α-Pd3Mg (I4/mmm): calculated and measured properties

Lattice constant c: calculated: r²SCAN 15.76 Å; PBE 15.87 Å | measured: 15.653 Å (powder X-ray diffraction)
Lattice constant a: calculated: r²SCAN 3.926 Å; PBE 3.967 Å | measured: 3.923 Å (powder X-ray diffraction)